Computed values

AlIrY [Pnma, #62]; DFT-PBE; energy of formation: -0.94 eV per atom
strontium bromoiodide [Pbcm, #57]; r2SCAN, of the electrons alone, at long wavelengths; birefringence: 0.022; refractive index: 1.903
Heusler InMgPd₂, wavelength: 633, thickness: 10; DFT-PBEsol; least plasma energy over polarisations: 7.83 eV; ratio of the second-greatest to the greatest of the three principal plasma energies: 1; reflectance at 633 nm: 71 %; plasmonic quality −ε1/ε2 at 633 nm: 1.62; lightness L*: 77; redness a*: 9
B₄Ra₂Rh₅ [Fmmm, #69]; time-dependent LDA; main peak of electron energy loss by TDDFT: 25.8 eV
CoH₃Hf [Cmcm, #63]; DFT (r2SCAN); density: 10.36 g/cm³; energy above competing phases: -79 meV/atom; cohesive energy: 4.02 eV/atom; states at Fermi level: 0.29 per eV per atom
NaReN2 [P21/m]; DFT (r2SCAN); energy of formation: -0.26 eV per atom
Li₂O₂Pb [Fdd2, #43]; DFT-PBE; electron mass in the lightest direction: 0.455 mₑ; electron mass in the heaviest direction: 0.624 mₑ; density-of-states mass of the electrons: 0.496 mₑ; electrons' distance to the next band at their edge: 0.70 eV; hole mass in the lightest direction: 1.445 mₑ; hole mass in the heaviest direction: 2.571 mₑ
Sr2GaNbO6 [I4/m], start: r²SCAN; G0W0 from r2SCAN; least direct gap by G0W0 from r2SCAN: 5.48 eV; excess of the least direct gap over the band gap by G0W0 from r2SCAN: 0.02 eV [measured: band gap = 3.8 eV (powder, diffuse reflectance)]